Computed values

- Na3BN2 in I4/mmm: DFT-r2SCAN volume per atom 14.0 Å3/atom; vs observed: Na3BN2 (P21/c): volume 13.87 Å³/atom (diffraction)
- Cs2LiTaS4 in Fddd: DFT-HSE06 calculated band gap 3.76 eV
- KLuO2 in R-3m: DFT-r2SCAN highest Γ-point phonon frequency without LO–TO splitting 503 1/cm, phonon frequency ω of the strongest Raman-active mode with 120 < ω < 400 cm⁻¹ 380 1/cm, Raman scattering efficiency of the strongest peak in the 120–400 cm⁻¹ range 41.6 10⁻⁹ per cm and steradian, total Raman scattering efficiency in the 120–400 cm⁻¹ range (excluding LO modes) 41.6 10⁻⁹ per cm and steradian, integrated intensity of the strongest Raman peak between 120 and 400 cm⁻¹ relative to the total above 50 cm⁻¹ (LO modes excluded) 97 %
- Ru2AlB2 in Cmmm: DFT-r2SCAN theoretical density 7.93 g/cm³, crystal binding energy relative to isolated atoms 6.09 eV per atom, electronic density of states at the Fermi level N(E_F) 0.319 per eV per atom